Calculated properties

1. cubic zinc-blende GaN with 16.7% of the cations substituted by In, fully relaxed Ga₄₀In₈N₄₈ supercell, one special quasi-random structure: LDA (remark: not checked against measurements) cell parameter a 4.536 angstrom
2. rutile TiO2, (101) film strained 50% of the way to the lattice of IrO2, space group P21/c, the ideal rutile cell's axes: r²SCAN+rVV10 (remark: not checked against measurements) lattice parameter along the a axis 4.606 angstrom, lattice parameter b 4.529 angstrom, length of lattice vector c 2.955 angstrom, V/f.u. 30.82 Å^3, largest cell-angle deviation Δθ_max from 90° 0.2 °
3. BaAg₂ (P6/mmm, No. 191): RPBE unit-cell edge length a 5.001 angstrom, length of lattice vector c 4.485 angstrom
4. polar o-Hf₀.₅Zr₀.₅O₂ with 6.25% of the cations replaced by Ga and 1.56% of the O sites left vacant as compensation, (111) epitaxial film, 0% biaxial strain, alloy modeled by one Hf₁₅Zr₁₅Ga₂O₆₃ SQS: r²SCAN+rVV10 (remark: not checked against measurements) cell parameter a 5.244 angstrom, lattice constant b 5.028 angstrom, unit-cell dimension along the c axis 5.054 angstrom
5. Heusler MgNi₂In: r²SCAN unit-cell edge length a 6.1188 angstrom; vs expt.: a = 6.167 Å (Cu2MnAl type)
6. hexagonal wurtzite ZnO, film orientation (0001), biaxial strain ε = -3%: LDA (remark: not checked against measurements) cell parameter a 3.092 angstrom, unit-cell dimension along the c axis 5.309 angstrom
7. perovskite-type SrHfO₃ incorporating 1 Al on the Hf sublattice and 1 H in the interstices per 8 formula units, lowest-energy configuration found, zero stress, space group P1, pseudocubic axes with a ≤ b ≤ c: r²SCAN+rVV10 (remark: not checked against measurements) lattice parameter along the a axis 4.017 angstrom, lattice parameter b 4.043 angstrom, length of lattice vector c 4.079 angstrom, V/f.u. 66.25 Å^3, average bond angle at anions shared by neighboring octahedra 160.8 °, largest cell-angle deviation Δθ_max from 90° 0.1 °
8. perovskite-type SrHfO₃, space group Pnma, zero stress, pseudocubic axes with a ≤ b ≤ c: LDA (remark: this method missed its lab check) lattice parameter along the a axis 4.030 angstrom, lattice parameter b 4.040 angstrom, length of lattice vector c 4.040 angstrom, V/f.u. 65.78 Å^3
9. boron-doped Al₀.₇₅Sc₀.₂₅N, rocksalt phase, doping level 2.08% of cation sites, fully relaxed Al₃₅Sc₁₂BN₄₈ supercell, one special quasi-random structure: GGA-PBEsol (remark: not checked against measurements) cell parameter a 4.174 angstrom
10. polar orthorhombic (Pca21) HfO2 with Sc on 3.12% of the cation sites and F on 1.56% of the anion sites, stress-free, one quasi-random Hf31ScO63F cell: LDA (remark: not checked against measurements) cell parameter a 5.181 angstrom, lattice constant b 4.977 angstrom, unit-cell dimension along the c axis 5.000 angstrom
11. Lu-substituted rutile TiO₂ with interstitial hydrogen (8-f.u. supercell, 1 Lu_Ti, 1 H_i), lowest-energy configuration found, relaxed to zero stress, space group P1, parent rutile axes with a ≤ b: GGA-PBEsol (remark: not checked against measurements) lattice parameter along the a axis 4.609 angstrom, lattice parameter b 4.733 angstrom, length of lattice vector c 3.003 angstrom, V/f.u. 32.72 Å^3, largest cell-angle deviation Δθ_max from 90° 2.5 °
12. polar orthorhombic (Pca21) HfO2 with Al on 3.12% of the cation sites, Sc on 3.12% of the cation sites and compensating vacancies on 1.56% of the O sites, stress-free, one quasi-random Hf30AlScO63 cell: r²SCAN (remark: not checked against measurements) cell parameter a 5.243 angstrom, lattice constant b 5.024 angstrom, unit-cell dimension along the c axis 5.050 angstrom
13. wurtzite Al0.75Sc0.25N with B on 4.17% of the cation sites, stress-free, one quasi-random Al34Sc12B2N48 cell: LDA (remark: not checked against measurements) cell parameter a 3.183 angstrom, unit-cell dimension along the c axis 4.902 angstrom
14. polar orthorhombic (Pca21) Hf0.5Zr0.5O2 with uncompensated vacancies on 1.56% of the O sites, (111) film at -2% biaxial strain, one quasi-random Hf16Zr16O63 cell: GGA-PBEsol (remark: not checked against measurements) cell parameter a 5.194 angstrom, lattice constant b 5.003 angstrom, unit-cell dimension along the c axis 5.016 angstrom
15. planar-constrained hexagonal h-AlN with 33.3% of the cations replaced by Lu, on a wurtzite-phase (0001) template at -3% epitaxial strain, single quasirandom Al₃₂Lu₁₆N₄₈ supercell: r²SCAN+rVV10 (remark: not checked against measurements) cell parameter a 3.212 angstrom, unit-cell dimension along the c axis 5.102 angstrom
16. zinc blende GaN co-doped with 4.17% Ca and 4.17% Hf on the cation sites, fully relaxed Ga₄₄Ca₂Hf₂N₄₈ supercell, one special quasi-random structure: r²SCAN (remark: not checked against measurements) cell parameter a 4.548 angstrom
17. w-GaN with Mg at 6.25% of the metal sites and charge-balancing vacancies at 2.08% of the N sites, fully relaxed Ga₄₅Mg₃N₄₇ supercell, one special quasi-random structure: GGA-PBEsol (remark: not checked against measurements) cell parameter a 3.202 angstrom, unit-cell dimension along the c axis 5.199 angstrom
18. planar-constrained hexagonal h-AlN with 8.33% of the cations replaced by Y, fully relaxed Al₄₄Y₄N₄₈ supercell, one special quasi-random structure: r²SCAN+rVV10 (remark: not checked against measurements) cell parameter a 3.349 angstrom, unit-cell dimension along the c axis 4.240 angstrom
19. layered hexagonal (held flat) AlN with Sc on 33.3% of the cation sites, clamped to the wurtzite phase's (0001) plane at +3% biaxial strain, one quasi-random Al32Sc16N48 cell: r²SCAN+rVV10 (remark: not checked against measurements) cell parameter a 3.359 angstrom, unit-cell dimension along the c axis 4.357 angstrom
20. wurtzite GaN with 33.3% Mg and 16.7% Nb on the cation sublattice, fully relaxed Ga₂₄Mg₁₆Nb₈N₄₈ supercell, one special quasi-random structure: LDA (remark: not checked against measurements) cell parameter a 3.276 angstrom, unit-cell dimension along the c axis 5.140 angstrom
21. magnesium and zirconium co-doped GaN, rocksalt phase, at 12.5% and 12.5% of the cation sites, respectively, fully relaxed Ga₃₆Mg₆Zr₆N₄₈ supercell, one special quasi-random structure: LDA (remark: not checked against measurements) cell parameter a 4.257 angstrom
22. L12 TaRh₃ (Pm3̄m, No. 221): GGA-PBEsol unit-cell edge length a 3.847 angstrom; vs expt.: a = 3.86 Å (diffraction)
23. calcium-doped TiO₂ anatase with interstitial hydrogen (1 Ca in place of Ti and 2 H_int in 8 formula units), lowest-energy configuration found, zero stress, space group P1, axes of the ideal anatase cell with a ≤ b: r²SCAN+rVV10 (remark: not checked against measurements) lattice parameter along the a axis 3.728 angstrom, lattice parameter b 3.810 angstrom, length of lattice vector c 10.240 angstrom, V/f.u. 36.36 Å^3, largest cell-angle deviation Δθ_max from 90° 0.5 °
24. polar orthorhombic (Pca21) HfO2 with In on 6.25% of the cation sites and compensating vacancies on 1.56% of the O sites, (001) film at 0% biaxial strain, one quasi-random Hf30In2O63 cell: GGA-PBEsol (remark: not checked against measurements) cell parameter a 5.231 angstrom, lattice constant b 5.028 angstrom, unit-cell dimension along the c axis 5.061 angstrom
25. Ti-substituted Pca2₁ Hf₀.₅Zr₀.₅O₂, 3.12% of cation sites, fully relaxed Zr₁₆Hf₁₅TiO₆₄ supercell, one special quasi-random structure: HSE06 (remark: not checked against measurements) cell parameter a 5.258 angstrom, lattice constant b 5.036 angstrom, unit-cell dimension along the c axis 5.066 angstrom
26. wurtzite AlN with 16.7% Ga and 16.7% Gd on the cation sublattice, fully relaxed Al₃₂Ga₈Gd₈N₄₈ supercell, one special quasi-random structure: GGA-PBEsol (remark: not checked against measurements) cell parameter a 3.245 angstrom, unit-cell dimension along the c axis 5.140 angstrom
27. zinc blende AlN with Dy on 33.3% of the cation sites, stress-free, one quasi-random Al32Dy16N48 cell: LDA (remark: not checked against measurements) cell parameter a 4.614 angstrom
28. wurtzite Al₀.₇₅Sc₀.₂₅N with 2.08% Zn and 2.08% Si on the cation sublattice, fully relaxed Al₃₄Sc₁₂SiZnN₄₈ supercell, one special quasi-random structure: LDA (remark: not checked against measurements) cell parameter a 3.197 angstrom, unit-cell dimension along the c axis 4.958 angstrom
29. wurtzite AlN with 16.7% Ca and 16.7% Si on the cation sublattice, (0001) epitaxial film, -1% biaxial strain, alloy modeled by one Al₃₂Ca₈Si₈N₄₈ SQS: r²SCAN+rVV10 (remark: not checked against measurements) cell parameter a 3.149 angstrom, unit-cell dimension along the c axis 5.112 angstrom
30. wurtzite AlN with 25% Be and 25% Sn on the cation sublattice, fully relaxed Al₂₄Be₁₂Sn₁₂N₄₈ supercell, one special quasi-random structure: r²SCAN (remark: not checked against measurements) cell parameter a 3.149 angstrom, unit-cell dimension along the c axis 5.037 angstrom
31. B4 Al₀.₆₇Sc₀.₃₃N with 2.08% P occupancy of the anion site, fully relaxed Al₃₂Sc₁₆PN₄₇ supercell, one special quasi-random structure: HSE06 (remark: not checked against measurements) cell parameter a 3.281 angstrom, unit-cell dimension along the c axis 5.002 angstrom
32. SrTiO₃–SrZrO₃ perovskite superlattice with (111) orientation, period of 3 + 1 cation planes, relaxed to zero stress, P1̄, pseudocubic frame with a ≤ b ≤ c: r²SCAN+rVV10 (remark: not checked against measurements) lattice parameter along the a axis 3.936 angstrom, lattice parameter b 3.943 angstrom, length of lattice vector c 3.970 angstrom, V/f.u. 61.62 Å^3, average bond angle at anions shared by neighboring octahedra 167.8 °, largest cell-angle deviation Δθ_max from 90° 0.3 °